First-principles data

IrPt12Ga3 (P4/mmm) / PBEsol / cell volume per atom 15 Å^3/atom
Mo3Pt2Cu3 (R32) / MACE-MPA-0 (machine-learned potential) / cell volume per atom 15 Å^3/atom
MoIr3 (I4/mmm) / PBEsol / cell volume per atom 14 Å^3/atom [measured: MoIr3 (P63/mmc): volume 14.29 Å³/atom (diffraction)]
Li2ZnSiO4 (C2/m) / rigid-ion Morse (force field) / cell volume per atom 8 Å^3/atom
C3H9ISn (P21/m), at 1.5 GPa / LDA / cell volume per atom 11 Å^3/atom
cubic TiS2 (Fd-3m), -2% biaxial strain in the (110) plane / r2SCAN / cell volume per atom 19 Å^3/atom [measured: unstrained TiS2 (C2/m): volume 39.12 Å³/atom (diffraction)]
ordered Cd0.125Zn0.875S0.75Se0.25 (P3m1) / Stillinger-Weber (force field) / cell volume per atom 21 Å^3/atom
SrHg2Ga2 (P4/nmm) / PET-OMat-S (machine-learned potential) / cell volume per atom 25 Å^3/atom
SrTa2O6 (P4/mmm), -1% biaxial strain in the (001) plane / PET-OMAD-S (machine-learned potential) / cell volume per atom 13 Å^3/atom [measured: unstrained SrTa2O6 (Pnma): volume 13.12 Å³/atom (diffraction)]
Hf2Nb2WC5 (R3m), at 3 GPa / PBEsol / cell volume per atom 11 Å^3/atom
Pd6Te5S (R32) / PBEsol / cell volume per atom 20 Å^3/atom
YbMn2Sn2 (I4/mmm) / r2SCAN (remark: not the ground state; doubtful) / cell volume per atom 23 Å^3/atom